DFT results

Compound	Space group	Case	Functional	Remark	net magnetization [μB per atom]	experimental value
monoclinic Ir₄RuFe	P2/m	-	TASK	-	0.59	-
tetragonal MoFeS₄Cl	P4/nmm	-	DFT-HSE06	-	0.00	-
Co3AgCu2	P3m1	-	DFT-PBEsol	-	0.79	-
trigonal VMoW₂Te₈	P3m1	+1.5% biaxial (0001) strain at constant perpendicular cell length	MS0	-	0.08	-
rhombohedral Cu₃Ag₂Co₂	R3m	at p = 6 GPa	TM	-	0.49	-
Mn2FeGa	F-43m	-	PBEsol+SOC	doubtful	0.27	Mn2FeGa (tetragonal Heusler (D0_22-type), I4/mmm): saturation moment per atom 0.1775 μB (5 K, magnetometry)
tetragonal GaHgMn₂	P4/mmm	-	DFT-r2SCAN	-	1.99	-
rhombohedral Ni₃RuV₃Si₅	R3m	-	BEEF-vdW	-	0.07	-
Pt5Ni	Cmmm	-	DFT (LDA)	-	0.19	-
tetragonal RhRu₂Fe	I4̄m2	-	v2-sregTM	not the ground state	0.58	-
tetragonal Au₄Ni₃	I4/mmm	[100] axis strained uniaxially by -2.4%	DFT-r2SCAN	-	0.18	-
trigonal Cu₂UP₂	P3̄m1	under biaxial strain of +2.25% in the (101̄0) plane	DFT-PBEsol	doubtful	0.40	-
MnNi5Ga6	Immm	-	HSE03	not the ground state	0.31	-
hcp Co	-	90° spiral magnetic order	SOGGA	-	0.00	Co (P63/mmc): saturation moment per atom 1.72 μB (from saturation magnetisation)
hexagonal Fe₆UGe₆	P6/mmm	-	rVV10	-	0.89	-
monoclinic Pd₄FeMn₃	P2/m	under biaxial strain of +0.5% in the (001) plane	DFT-r2SCAN	-	2.12	-
TiCo2Al2	R3m	-3% uniaxial strain along [0001]	MS0	-	0.52	-
ZrNb3CrN5	Imm2	-	TM	-	0.15	-
orthorhombic Cr₂TaTiN₄	Pmm2	at p = 4.5 GPa	DFT-HSE06	doubtful	0.45	-
L10 CoPt	P4/mmm	-	DFT-HSE06	-	1.25	net moment 1.2 μB/atom
orthorhombic CrBrI₂	Amm2	-	DFT-r2SCAN	not the ground state	0.75	-
tetragonal Al₄In₂YGd	P4/mmm	-	HSE12s	-	0.88	-
tetragonal MnMgSe₂	P4̄m2	at p = 6 GPa	TPSSh	-	1.25	-
EuFCl	P4/nmm	+2% uniaxial strain along [001]	r2SCANh	-	2.33	-
tetragonal Ir₆PtNi	P4/nmm	-	DFT-r2SCAN	-	0.29	-
bcc Fe	Im3̄m	parallel spin alignment	PBEsol+SOC	-	2.13	Fe (Im-3m): saturation moment per atom 2.22 μB (ground state)
rhombohedral Mo₂Co₂Nb₃	R3̄m	-	r2SCAN+rVV10	-	0.56	-
monoclinic Cu₂Ni₈Mn	C2/m	-	DFT-PBEsol	-	0.64	-
orthorhombic Fe₃NiO₆	Cmmm	[001] axis strained uniaxially by -4.5%	DFT-PBEsol	-	0.27	-
tetragonal Ni₂FeV	P4/mmm	-	DFT-PBEsol	doubtful	0.22	-
orthorhombic NbCoSr₃O₇	Aea2	-	PBE+U	-	0.00	-
rhombohedral MoLi₂NaF₆	R3̄	-	PBEsol+SOC	-	0.30	-